First-principles data

Compound; Space group; System; Functional; Remark; Result; observed
Fr2Te3; Cmc21; -; PET-MAD-S 1.6 (machine-learned potential); without LO-TO splitting; highest-frequency Γ mode without LO–TO splitting 153 1/cm; -
gallium oxide (010); Pbcn; 10.0 Å thick film; HSE06 hybrid DFT; -; "nearest-neighbor distance averaged over all atoms 1.904 Å; slab thickness between the outermost nuclei 9.473 Å; shortest nearest-neighbor distance 1.806 Å"; -
Ti2VS4Te2; C2/m; -; HSE06+D3(BJ); -; magnetic moment 0.2 μB/atom; -
silver tricyanomethanide; Ima2; Pt_Ag center, on 1 of 6 sublattice sites; OFR2; doubtful: it includes the strain energy of another functional's geometry; ΔE_sub 1.1 eV; -
InB4Sb5; Cm; neutral In-on-Sb antisite (next to 3 B), 30-atom cell, from the pure elements; HSE06 hybrid DFT; doubtful: it includes the strain energy of another functional's geometry; defect formation enthalpy ΔHf 0.9 eV; -
Fe2Au4Pd3; C2/m; -; GGA-PBEsol; -; heat of formation 0.0 eV/atom; -
Rh8Al; I4/mmm; (110) surface, 5.7 Å film; r2SCAN meta-GGA; -; surface formation energy 2.4 J/m²; -
CdHgZnSe3; P3m1; neutral Se_Hg center (site 1 of 2), 36-atom host supercell, chemical potentials taken from the elemental phases; WC; doubtful: it includes the strain energy of another functional's geometry; defect formation enthalpy ΔHf 1.7 eV; -
RhPd3Ge4; Pm; neutral V_Rh center, 32-atom host supercell, chemical potentials taken from the elemental phases; r2SCAN meta-GGA; -; defect formation enthalpy ΔHf 1.9 eV; -
Sc2HfIn; P4/mmm; (110) surface, 4.6 Å film; PET-OMat-S (machine-learned potential); -; surface formation energy 1.1 J/m²; -
silicon diselenide; I-42d; -; MACE-MPA-0 (machine-learned potential); -; average volume per atom 28 Å3/atom; SiSe2 (Ibam): volume 28.28 Å³/atom (diffraction)
SrCo2PAs; I4mm; Rh_Co center, on 1 of 10 sublattice sites; r2SCAN meta-GGA; doubtful; ΔE_sub -0.6 eV; -
ordered In0.75Ga0.25P0.5As0.5; P-4m2; -; DD-r²SCANH; -; "calculated largest energy gap near the Fermi level 1.040 eV; calculated HOMO-LUMO gap 1.040 eV"; -
Ca3ZnTa4N4O8; P-42m; -; GGA-PBEsol; -; average volume per atom 12 Å3/atom; -
cinnabar-type mercury selenide; P3221; Mg_Hg center, on 1 of 12 sublattice sites; vdW-DF-cx; -; "calculated largest energy gap near the Fermi level 0.717 eV; calculated HOMO-LUMO gap 0.717 eV"; undoped HgSe (F-43m): band gap 0.0 eV (zero-gap material)
Sn2TaSe6; R-3; -; r²SCAN+D3(BJ); -; heat of formation -0.6 eV/atom; -